Computed values

When the (10-10) surface of KSrSb (space group P63/mmc) (20.0 Å film) is calculated with SCAN+rVV10 (remark: doubtful), the vacuum work function is 3.66 eV.
We ran r²SCAN+D3(BJ) on a H_{i} (q = 0) center in rhombohedral Ga4BAs3Sb2 (space group R3m) (relative to the pure elements, supercell of 40 atoms) (remark: doubtful: it includes the strain energy of another functional's geometry) and found that its formation energy is 0.63 eV.
We ran DFT-PBEsol on Nb substituting for Zr in ZrTi3Au4 (space group P4mm) (1 in 4) and found that its substitution energy E_sub is 0.65 eV.
When a (0001) slab of hexagonal Sr3MnN3 (space group P6_3/m) (7.8-Å-thick slab) is calculated with vdW-DF (remark: doubtful: it includes the strain energy of another functional's geometry), the surface energy per unit area is 0.75 J/m².
When a Zn_{Cu} (q = 0) center (site 3 of 3) in orthorhombic Pt2Cu5Zn (space group Pbam) (periodic cell with 32 atoms) is calculated with DFT-PBEsol, the DOS near EF (about ±0.4 eV) is 0.240 states/eV per atom.
We ran DFT (r2SCAN) on the (100) surface of MnAu2Ag (space group I-4m2) (4.0 Å film) and found that its largest atomic spin magnetic moment is 4.518 μB.
When a thin film exposing the (10-10) face of HfZr2C3 (slab thickness ca. 11 Å, Miller indices {211} referred to the underlying cubic lattice) is calculated with DFT-PBEsol, the vacuum work function is 3.61 eV.
When a (10-11) slab of hexagonal WRh3 (space group P6_3/mmc) (6.4-Å-thick slab) is calculated with DFT-PBEsol, the DOS near EF (about ±0.2 eV) is 1.158 states/eV per atom.
When BaRhO6I (space group P312) is calculated with SevenNet-l3i5 (machine-learned potential), the G_VRH is 33.45 GPa, the isotropic Young's modulus in the Voigt–Reuss–Hill (VRH) scheme is 89.02 GPa, the single-crystal elastic constant C11 is 156.1 GPa, the single-crystal elastic constant C12 is 85.55 GPa, the single-crystal elastic constant C13 is 55.25 GPa and the single-crystal elastic constant C33 is 109.1 GPa.
When the (100) surface of Bi3InSe6 (space group Cmc21) (11.5 Å film) is calculated with hybrid DFT (HSE06), the VBM depth below vacuum is 5.61 eV.
When a Cl_{O} center (site 2 of 2) in orthorhombic K3YB2O6 (space group Pnnm) (substitution level 1/24) is calculated with DFT (r2SCAN), the lattice constant a is 7.050 angstrom, the b lattice parameter is 9.334 angstrom, the lattice parameter c is 5.577 angstrom, the mean separation between the doped site and its nearest neighbour (NN) is 2.005 angstrom and the ΔV_atom/V_atom is 4.135 %.
When a V_{Zr} (q = 0) center in hexagonal ZrNi3Ge2 (space group P6_3/mmc) (periodic cell with 36 atoms) is calculated with hybrid DFT (HSE06), the DOS near EF (about ±0.4 eV) is 0.449 states/eV per atom.
When a (010) slab of monoclinic ordered Hf0.5Zr0.5O2 (space group Pc) (10.1-Å-thick slab) is calculated with MACE-MPA-0 (machine-learned potential), the surface energy per unit area is 1.50 J/m².
We ran DFT (r2SCAN) on an Al_{Nb} center in tetragonal LaNbO4 (space group I4_1/a) (substitution level 1/8) and found that its lattice constant a is 5.390 angstrom, its lattice parameter c is 11.66 angstrom, its average distance from the dopant site to its 4 nearest neighbors is 1.785 angstrom and its ΔV_atom/V_atom is -0.296 %.
We ran DFT-PBEsol on a F_{N} center in orthorhombic Zr4RuN2 (space group Cmcm) (substitution level 1/8) (remark: doubtful: it relaxed to a cell whose proportions differ from the given one's by over 8%) and found that its DOS near EF (about ±0.4 eV) is 0.519 states/eV per atom.
We ran SevenNet-l3i5 (machine-learned potential) on monoclinic NaBaBO3 (space group C2/m) and found that its G_VRH is 26.83 GPa, its isotropic Young's modulus in the Voigt–Reuss–Hill (VRH) scheme is 70.60 GPa, its Hill-averaged Poisson ratio is 0.316, its isotropic aggregate VP is 4.809 km/s, its polycrystalline shear wave velocity is 2.497 km/s and its θD from the mean sound velocity is 344.5 K.
When a (100) slab of orthorhombic Yb3Co (space group Pnma) (7.1-Å-thick slab) is calculated with DFT (r2SCAN), the theoretical Eg is 0.00 eV.
We ran DFT-PBEsol on calcite-type FeBO3 (space group R-3c) and found that its largest atomic spin magnetic moment is 3.804 μB. In experiments on it, the ordered moment is 4.7 μB (for Fe, at 77 K).
We ran PET-OMat-S (machine-learned potential) on a neutral Si vacancy (site 1 of 14) in GeSi7 (space group P1) (32-atom cell, Si-rich) and found that its formation energy is 3.39 eV.
We ran DFT (r2SCAN) on tetragonal DyNi2Si2 (space group I4/mmm) and found that its mean atomic volume is 14.8 Å³ per atom.
When a (110) slab of tetragonal Ba4Mg3Ag (space group P4/mmm) (14.8-Å-thick slab) is calculated with DFT-PBEsol, the surface energy per unit area is 0.47 J/m².
When a V_{Zr} (q = 0) center (site 3 of 3) in triclinic HfZr5C5 (space group P-1) (periodic cell with 33 atoms) is calculated with HISS, the DOS near EF (about ±0.4 eV) is 0.167 states/eV per atom.
When tetragonal TaPd9Ga2 (space group P4/mmm) is calculated with BEEF-vdW, the DOS near EF (about ±0.4 eV) is 0.456 states/eV per atom.
When a V_{Li} (q = 0) center in tetragonal LiGaO2 (space group I-42d) (periodic cell with 32 atoms) is calculated with DFT (r2SCAN), the average outward breathing displacement of the defect's nearest neighbours is 0.143 angstrom and the greatest distance moved by any host atom is 0.148 angstrom.
When Te substituting for S (6-fold site) in Nb3S4 (space group P63/m) (1 in 16) is calculated with hybrid DFT (HSE06), the substitution energy E_sub is 2.44 eV.
When a (100) slab of tetragonal Ir2Zn2B (space group P4/mbm) (8.5-Å-thick slab) is calculated with r²SCAN+SOC, the vacuum work function is 4.34 eV.
We ran DFT (r2SCAN) on tetragonal Au2Ag3 (space group I4/mmm) and found that its lattice constant a is 2.888 angstrom and its lattice parameter c is 20.77 angstrom.
We ran DFT (r2SCAN) on Pt2CuGa (space group P4/mmm) and found that its single-crystal elastic constant C33 is 267.9 GPa, its single-crystal elastic constant C44 is 82.70 GPa, its Hill-averaged Poisson ratio is 0.337, its isotropic aggregate VP is 4.514 km/s, its polycrystalline shear wave velocity is 2.239 km/s and its θD from the mean sound velocity is 310.4 K.
We ran DFT (r2SCAN) on a (110) slab of tetragonal Ti3Au5 (space group P4/mmm) (12.0-Å-thick slab) and found that its magnetic moment per atom is 0.38 μB per atom.
When a V_{Gd} (q = 0) center in orthorhombic Gd2CuO4 (space group Cmce) (relative to the pure elements, supercell of 28 atoms) is calculated with DFT-PBEsol, the formation energy is 12.39 eV.
We ran DFT-PBEsol on a (010) slab of monoclinic AgCdInS3 (space group Cm) (6.1-Å-thick slab) and found that its CBM depth below vacuum is 4.40 eV.
When a V_{Bi} (q = 0) center (site 3 of 3) in triclinic Bi2S3 (space group P-1) (periodic cell with 30 atoms) is calculated with hybrid DFT (HSE06), the theoretical maximum gap around the Fermi energy is 1.494 eV and the theoretical energy separation between the highest filled and lowest empty states is 0.000 eV. In the lab, undoped Bi2S3 (orthorhombic, Pnma) shows a band gap of 1.3 eV.